Computed values

1. TaNb2P3 (space group Fdd2): LAK theoretical energy gap 0.0 eV
2. SiO2 (space group P6422): Tersoff (force field) V/N 14 Å3/atom; vs expt.: volume 13.23 Å³/atom (diffraction)
3. Ni2GeSi (space group Pmn2_1), under uniaxial strain of +2% in the [100] direction: DFT-PBE longest Ge bond length in the first coordination shell 2.795 angstrom, average lateral strain -0.752 %
4. Zr4Co7Ge6 (space group Im-3m), +1.6% biaxial strain in the (001) plane, other dimensions held: DFT-PBEsol nearest-neighbor distance averaged over all atoms 2.505 angstrom, shortest Co–neighbor distance in the first coordination shell 2.409 angstrom, longest Co bond length in the first coordination shell 2.531 angstrom
5. BN (space group P6_3/mmc), optimized from the NiAs prototype: DFT (LDA) ΔHf 0.1 eV per atom; vs expt.: BN (phase not stated): formation enthalpy -254.4 kJ/mol (298 K)
6. SnSiO4 (space group P2): HSE06@PBE theoretical energy gap 4.5 eV
7. antiferrodistortive TiSrO3: MACE-MPA-0 (machine-learned potential) V/N 12 Å3/atom; vs expt.: volume 11.84 Å³/atom (diffraction)
8. zinc-blende ZnS (space group F-43m): DFT-PBEsol mass density 4.213 g/cm^3, nearest-neighbor distance averaged over all atoms 2.319 angstrom, lattice parameter a 5.356 angstrom, ⟨dNN⟩ (S site, 4-fold coordination) 2.319 angstrom; vs expt.: density 4.1 g/cm³ (sphalerite), a = 5.42 Å (β)